La3AlSe6 (Cmc21) was studied in hybrid DFT (HSE06), where its calculated smallest direct gap equals 2.62 eV and its calculated band gap in the presence of spin-orbit coupling equals 2.59 eV.
Within hybrid DFT (HSE06), YBeAlO₄ (#62) is found to have a calculated smallest direct gap of 6.59 eV and a calculated band gap in the presence of spin-orbit coupling of 6.59 eV.
half-Heusler ZrNiGe (F-43m) was studied in hybrid DFT (HSE06), where its calculated smallest direct gap equals 1.42 eV and its calculated band gap in the presence of spin-orbit coupling equals 0.82 eV.
Ba5Nb2O10 (Cmc21) was studied in hybrid DFT (HSE06), where its calculated smallest direct gap equals 4.22 eV.
Within r2SCAN+U, SrCr₂O₄ (#59) is found to have a calculated smallest direct gap of 3.32 eV.
CsInS₂ (#15) was studied in hybrid DFT (HSE06), where its calculated smallest direct gap equals 3.36 eV.
Y4Hf3N8 (P4132) was studied in hybrid DFT (HSE06), where its calculated smallest direct gap equals 1.80 eV, its volumetric mass density equals 7.93 g/cc and its energy relative to competing phases equals 27 meV atom⁻¹.
CdSnO₂(OH)₂ (#12) was studied in hybrid DFT (HSE06), where its calculated smallest direct gap equals 3.54 eV.
Within r2SCANh, Cd₃Zn₇Al₄Se₁₅ (#1) is found to have a calculated smallest direct gap of 2.92 eV, a volumetric mass density of 4.85 g/cc and an energy relative to competing phases of 37 meV atom⁻¹.
EuB₂O₄ (#14) was studied in hybrid DFT (HSE06), where its calculated smallest direct gap equals 4.03 eV and its calculated band gap in the presence of spin-orbit coupling equals 3.74 eV.
TiSn3O8 (Pmm2) was studied in hybrid DFT (HSE06), where its calculated smallest direct gap equals 3.49 eV.
Mg₅CdS₆ (#12) was studied in DFT (r2SCAN), where its calculated smallest direct gap equals 2.67 eV.
Within r2SCANh, ζ-V₂O₅ is found to have a calculated smallest direct gap of 2.99 eV, a volumetric mass density of 3.49 g/cc and an energy relative to competing phases of 30 meV atom⁻¹. When V2O5 (Pmmn) is measured, the smallest direct gap is 2.3 eV (powder, diffuse reflectance). When V2O5 (α, Pmmn) is measured, the density is 3.4 g/cm³.
Ca3Sc4O9 (C2/m) was studied in hybrid DFT (HSE06), where its calculated smallest direct gap equals 4.77 eV, its volumetric mass density equals 3.80 g/cc and its energy relative to competing phases equals 30 meV atom⁻¹.
Within hybrid DFT (HSE06), BiCu₂SbS₄ (#14) is found to have a calculated smallest direct gap of 1.71 eV.
Within HSEsol, AgZn2AlTe4 (I-42m) is found to have a calculated smallest direct gap of 2.03 eV, a calculated band gap in the presence of spin-orbit coupling of 1.77 eV, a volumetric mass density of 5.58 g/cc and an energy relative to competing phases of 4 meV atom⁻¹.
Ca₄SnAs₄ (#218) was studied in hybrid DFT (HSE06), where its calculated smallest direct gap equals 1.28 eV and its calculated band gap in the presence of spin-orbit coupling equals 1.18 eV.
BiVS₃ (#62) was studied in hybrid DFT (HSE06), where its calculated smallest direct gap equals 1.53 eV.
doubly ordered perovskite NaLaMgWO₆ (#4) was studied in r2SCAN+U, where its calculated smallest direct gap equals 3.92 eV.
Within hybrid DFT (HSE06), Cs₄Mg₃GeI₁₂ (#166) is found to have a calculated smallest direct gap of 2.85 eV and a calculated band gap in the presence of spin-orbit coupling of 2.56 eV.
Within hybrid DFT (HSE06), Ti2VFe6AlSi2 (Immm) is found to have a calculated smallest direct gap of 2.12 eV.
LiAgSiTe₃ (#9) was studied in hybrid DFT (HSE06), where its calculated smallest direct gap equals 1.84 eV and its calculated band gap in the presence of spin-orbit coupling equals 1.62 eV.
chalcopyrite ZnGeAs₂ was studied in hybrid DFT (HSE06), where its calculated smallest direct gap equals 0.98 eV, its volumetric mass density equals 5.25 g/cc and its energy relative to competing phases equals -55 meV atom⁻¹. Measurements on ZnGeAs2 (I-42d) find a band gap of 1.16 eV (chalcopyrite) and a density of 5.32 g/cm³ (chalcopyrite).
WO(PO₄)F (#63) was studied in HSE06+D3, where its calculated smallest direct gap equals 4.83 eV, its calculated band gap in the presence of spin-orbit coupling equals 4.58 eV, its volumetric mass density equals 4.11 g/cc and its energy relative to competing phases equals 54 meV atom⁻¹.
CsCeZnSe2S (Cmcm) was studied in hybrid DFT (HSE06), where its calculated smallest direct gap equals 3.11 eV and its calculated band gap in the presence of spin-orbit coupling equals 3.08 eV.
Within hybrid DFT (HSE06), K₃TiS₃ (#64) is found to have a calculated smallest direct gap of 1.96 eV.
Within hybrid DFT (HSE06), Cd₂Nb₂O₇ (#122) is found to have a calculated smallest direct gap of 3.97 eV.
Within hybrid DFT (HSE06), pyrite-type PtSb₂ (#205) is found to have a calculated smallest direct gap of 0.32 eV. In experiments on it, the smallest direct gap is 0.4 eV.
Cs2BeTiS4 (Fddd) was studied in hybrid DFT (HSE06), where its calculated smallest direct gap equals 3.27 eV and its calculated band gap in the presence of spin-orbit coupling equals 3.27 eV.
MgGa₂N₂ (#194) was studied in hybrid DFT (HSE06), where its calculated smallest direct gap equals 2.81 eV.
Within hybrid DFT (HSE06), SnGeO₂F₄ (#12) is found to have a calculated smallest direct gap of 4.83 eV and a calculated band gap in the presence of spin-orbit coupling of 4.70 eV.
Within hybrid DFT (HSE06), Ag₂Bi₂SeS₃ (#44) is found to have a calculated smallest direct gap of 0.51 eV and a calculated band gap in the presence of spin-orbit coupling of 0.00 eV.